Crystal & Space group & experiment & Functional & Remark & Result \\
\hline
Sc3Pd4Ge4 & Immm & - & r2SCAN & - & formation energy from the elements -0.86 eV per atom \\
Sr2Fe3O6I & Fmm2 & - & r2SCAN & - & atomic volume 19.3 Å3/atom \\
K3LuV2O8 & P-3m1 & volume = 16.07 Å³/atom (293 K, diffraction) & r²SCAN+rVV10 & - & atomic volume 15.6 Å3/atom \\
Cs2PtP2 & Cmcm & - & PBE & - & computed minimum direct band gap 1.11 eV \\
Ni2BeGaGe & P3m1 & - & r2SCAN & - & ρ_calc 7.27 g/cm^3; decomposition energy (negative if stable) 37 meV atom⁻¹; E_coh 4.29 eV per atom; electronic DOS g(EF) 0.23 per eV per atom \\
Rb2FeI3Br & P2 & - & r²SCAN+U & the magnetic order is undecided & magnetization M 0.57 μB/atom \\
CsAu3Se2 & P-3m1 & - & HSEsol & - & computed minimum direct band gap 2.79 eV; ρ_calc 7.95 g/cm^3; decomposition energy (negative if stable) -38 meV atom⁻¹ \\
InClF2 & P42/mnm & - & r²SCAN+rVV10 & - & magnetization M 0.00 μB/atom \\
NaLi3(SO4)2 & R-3m & - & HSE06 & - & atomic volume 9.6 Å3/atom \\
BiFeO4 & I4_1md & - & a study of an altermagnet's splitting in HSE06 (with r²SCAN+U's k-mesh correction) & from a coarse k-mesh & HSE06 mean altermagnetic band splitting 0.122 eV \\
Li2WO4-IV & C2/c & - & HSE06 & - & computed minimum direct band gap 5.57 eV \\
matlockite-type BiOI & - & band gap = 1.76 eV (indirect) & HSE06 with spin-orbit coupling & - & Eg (HSE06+SOC) 1.89 eV; VBM spin splitting (HSE06) 0.000 meV; HSE06 valence-band-edge Rashba constant 0.00 eV Å; spin splitting at the bottom of the conduction band with the HSE06 hybrid functional 0.000 meV; HSE06 Rashba coefficient αR at the CBM 0.00 eV Å; HSE06 VBM valley splitting 0.000 meV \\
LiCoF4 & P2_1/c & - & r2SCAN & - & formation energy from the elements -2.53 eV per atom \\
B8Se12S3I6 & P-6c2 & - & r²SCAN+rVV10 & - & magnetization M 0.00 μB/atom \\
CN2S2Cl2 & Pbcm & - & r²SCAN+D4 & - & ρ_calc 2.16 g/cm^3; decomposition energy (negative if stable) 224 meV atom⁻¹ \\
Pr10Si6O20(CN2)N4 & P-1 & - & r2SCAN & 4f levels left out & computed energy gap 4.07 eV \\